DFT results

r²SCAN+rVV10 run on CaRhBi (space group Pnma) finished: shear modulus = 28 GPa, tensile modulus = 75 GPa
r²SCAN+U run on CuCrO4 (space group Cmcm) finished: shear modulus = 40 GPa, tensile modulus = 104 GPa
r2SCAN meta-GGA run on LiMn2N3 (space group Cmc21) finished: shear modulus = 40 GPa, tensile modulus = 107 GPa
r2SCAN meta-GGA run on Mg2Pt5Ge (space group Cmmm) finished: shear modulus = 78 GPa, tensile modulus = 205 GPa
r2SCAN meta-GGA run on Pd3InSb2 (space group Cmcm) finished: shear modulus = 32 GPa, tensile modulus = 87 GPa
r2SCAN meta-GGA run on Ti5Si4 (space group Pnma) finished: shear modulus = 101 GPa, tensile modulus = 248 GPa [observed: Ti5Si4 (P41212): Young's modulus 241 GPa (polycrystal, nanoindentation at 50 mN)]
r2SCAN meta-GGA run on Cd8Te7S (space group F-43m) finished: shear modulus = 14 GPa, tensile modulus = 38 GPa
r2SCAN meta-GGA run on Fe2Co3Ga (space group P-3m1) finished: shear modulus = 112 GPa, tensile modulus = 286 GPa
r2SCAN meta-GGA run on Fe3NiSi (space group P213) finished: shear modulus = 84 GPa, tensile modulus = 219 GPa
r2SCAN meta-GGA run on CaPt4In6 (space group I-42m) finished: shear modulus = 45 GPa, tensile modulus = 118 GPa
r²SCAN+rVV10 run on Ca3Zn3Te2O12 (space group Ia-3d) finished: shear modulus = 62 GPa, tensile modulus = 160 GPa
r2SCAN meta-GGA run on ScNi5 (space group P6/mmm) finished: shear modulus = 86 GPa, tensile modulus = 222 GPa
r2SCAN meta-GGA run on MgZn3Se4 (space group P-43m) finished: shear modulus = 26 GPa, tensile modulus = 67 GPa
r²SCAN+rVV10 run on TiPt2Cu (space group P4/mmm) finished: shear modulus = 64 GPa, tensile modulus = 176 GPa
r²SCAN+rVV10 run on Sc10Bi3Te3 (space group P-62m) finished: shear modulus = 37 GPa, tensile modulus = 95 GPa
r2SCAN meta-GGA run on VRh18Zn10B8 (space group P4/mbm) finished: shear modulus = 85 GPa, tensile modulus = 227 GPa
DFT (PBEsol) run on CoAuSn2 (space group P-3m1) finished: shear modulus = 48 GPa, tensile modulus = 128 GPa
r²SCAN+U run on NaMn6(P3O10)(P2O7)2 (space group P21/m) finished: shear modulus = 40 GPa, tensile modulus = 104 GPa
r²SCAN+rVV10 run on Sc5Se4 (space group I4/m) finished: shear modulus = 25 GPa, tensile modulus = 68 GPa
r²SCAN+rVV10 run on Rh2InSi (space group P4/mmm) finished: shear modulus = 66 GPa, tensile modulus = 177 GPa
r2SCAN meta-GGA run on Ag3SnTe4 (space group I-42m) finished: shear modulus = 10 GPa, tensile modulus = 27 GPa
r2SCAN meta-GGA run on Pr3Al4Si6 (space group P-3m1) finished: shear modulus = 45 GPa, tensile modulus = 114 GPa
r2SCAN meta-GGA run on Sr4BiRuV6O22 (space group P1) finished: shear modulus = 36 GPa, tensile modulus = 95 GPa
r2SCAN meta-GGA run on Mg8AlSn7As16 (space group I-4) finished: shear modulus = 20 GPa, tensile modulus = 52 GPa
r2SCAN meta-GGA run on Ta6Cr3Co3C2 (space group Imm2) finished: shear modulus = 135 GPa, tensile modulus = 338 GPa
r2SCAN meta-GGA run on LaNiZn4 (space group P-6m2) finished: shear modulus = 42 GPa, tensile modulus = 109 GPa
r2SCAN meta-GGA run on η-Mn3N2 (space group I4/mmm) finished: shear modulus = 93 GPa, tensile modulus = 229 GPa
r2SCAN meta-GGA run on CdPdO2 (space group Pmna) finished: shear modulus = 22 GPa, tensile modulus = 63 GPa
r²SCAN+rVV10 run on La3AlCl3 (space group Pm-3m) finished: shear modulus = 28 GPa, tensile modulus = 70 GPa
r2SCAN meta-GGA run on Y3TaO7 (space group C2221) finished: shear modulus = 87 GPa, tensile modulus = 218 GPa
r2SCAN meta-GGA run on MgCu2-type DyAl2 finished: shear modulus = 67 GPa, tensile modulus = 161 GPa
r²SCAN+rVV10 run on CsSCN (space group Pnma) finished: shear modulus = 6 GPa, tensile modulus = 16 GPa